DFT results

Formula  Symmetry  Case  Functional  Remark  Result  lab value
PbVO$_5$SeF  No. 61  -  PBEsol  -  ΔE$_f$ -1.8 eV/atom  -
rhombohedral bismuth triiodide  -  -  r²SCAN0  -  lattice parameter a 7.663 Å; lattice constant c 21.717 Å  a = 7.525, c = 20.72 Å (rhombohedral layered, hexagonal setting, X-ray diffraction)
brucite magnesium hydroxide  -  -  HSE06  -  average volume per atom 8 Å³/atom  volume = 8.20 Å³/atom (diffraction)
Al$_5$Co$_2$  No. 194  -  r²SCAN+D4  -  magnetic moment per atom 0.0 Bohr magnetons per atom  -
Ti2CS  P63/mmc  -  r²SCANh  -  average volume per atom 12 Å³/atom  volume = 12.49 Å³/atom (diffraction)
KFeO2  Pbca  -  BLYP  -  average volume per atom 17 Å³/atom  volume = 15.55 Å³/atom (diffraction)
thallium bismuth sulfide (TlBiS$_2$)  No. 166  -  r²SCAN0  -  lattice parameter a 4.103 Å; lattice constant c 22.339 Å  a = 4.1, c = 21.9 Å (x-ray diffraction)
zincblende boron arsenide  -  -  r²SCAN0  -  ΔE$_f$ -0.1 eV/atom  -
W$_2$BiErO$_9$  No. 62  -  HSEsol  -  ΔE$_f$ -2.4 eV/atom  -
sphalerite-type cadmium telluride  -  r2SCAN+rVV10 optimized structure  LC-ωPBE  -  computed band gap E$_g$ 5.9 eV  band gap = 1.5 eV (sphalerite, at Γ)
CoS2  Pa-3  -  HSEsol  -  m$_{spin}$(Co) 1.03 μ_B  ordered moment = 0.882 μB (pyrite type, single crystal, for Co, 20 K, unpolarised neutron diffraction)
413 MAX phase Ti$_4$AlN$_3$  -  -  optB86b-vdW  without LO-TO splitting  highest optical phonon frequency at Γ 613 1/cm  highest zone-centre phonon = 592 cm⁻¹ (300 K, Raman scattering)
wolframite indium niobate  -  -  HSEsol  -  isotropic shear modulus 73.2 GPa; E$_{iso}$ 195 GPa; isotropic transverse contraction ratio 0.334; elastic constant C$_{11}$ 288 GPa; elastic constant C$_{12}$ 164 GPa; elastic constant C$_{13}$ 166 GPa  -
dimorphite (As4S3)  Pnma  -  optB86b-vdW  -  average volume per atom 26 Å³/atom  volume = 26.08 Å³/atom (diffraction)
Heusler TiCo$_2$Si  -  -  r²SCAN+D3  -  m$_{spin}$(Co) 1.16 μ_B; m$_{spin}$(Ti) 0.11 μ_B  -
layered VLiO$_2$  No. 166  -  PBE  -  lattice parameter a 2.865 Å; lattice constant c 14.888 Å  a = 2.83, c = 14.87 Å (O3)
cadmium silicon phosphide (CdSiP$_2$)  No. 122  -  AM05  -  average volume per atom 21 Å³/atom  -
CuBaSeF  No. 129  -  PBE0  -  lattice parameter a 4.236 Å; lattice constant c 9.196 Å  a = 4.239, c = 9.122 Å
Nb$_2$CuTl$_3$Se$_{12}$  No. 14  -  revPBE+D3  D3 may have made this false  lattice parameter a 9.557 Å; b-axis length 13.256 Å; lattice constant c 16.949 Å; lattice angle β 118.36 deg  -
CdCl2-type nickel iodide  -  -  r²SCAN+rVV10  -  ΔE$_f$ -0.3 eV/atom  formation enthalpy = -22.4 kcal/mol, or -0.324 eV/atom (298 K)
hexagonal chromium disilicide  -  -  BEEF-vdW  -  average volume per atom 12 Å³/atom  volume = 12.02 Å³/atom (diffraction)
double perovskite cesium sodium bismuth chloride  -  -  r²SCAN-L  -  ΔE$_f$ -1.8 eV/atom  -
vysotskite (PdS)  P42/m  -  rev-vdW-DF2  -  ΔE$_f$ -0.4 eV/atom  formation enthalpy = -75 kJ/mol (298 K, thermochemical tables)
CdCl2-type nickel chloride  No. 166  -  PBE  -  computed E$_g$ (direct) 1.44 eV  band gap = 4.7 eV
cesium bismuth telluride (CsBi$_4$Te$_6$)  No. 12  -  vdW-DF2  -  ΔE$_f$ -0.4 eV/atom  -
gamma titanium aluminide  -  -  revPBE+D3  -  average volume per atom 15 Å³/atom  -
Pb$_5$S$_2$I$_6$  No. 12  -  vdW-DF3-opt2  -  lattice parameter a 14.369 Å; b-axis length 4.444 Å; lattice constant c 14.630 Å; lattice angle β 97.96 deg  a = 14.338, b = 4.437, c = 14.552 Å (single crystal, single-crystal X-ray diffraction, on the paper's own axes)
rocksalt hafnium nitride  -  -  r²SCANh  -  average volume per atom 12 Å³/atom  volume = 11.53 Å³/atom (diffraction)
orthorhombic lithium thiogallate  -  -  vdW-DF3-opt2  -  computed E$_g$ (direct) 2.91 eV  optical gap = 4.02 eV (at 80 K, from a Tauc plot of absorption, on a single crystal)
Mo2S3  P21/m  -  vdW-DF2  -  average volume per atom 18 Å³/atom  volume = 16.48 Å³/atom (diffraction)
scheelite-type strontium molybdate  No. 88  -  RPBE  the highest of several in any direction  LO(Γ) frequency 871 1/cm  -
indium(I) iodide (InI)  No. 63  -  revPBE+D3  -  average volume per atom 36 Å³/atom  volume = 37.20 Å³/atom (diffraction)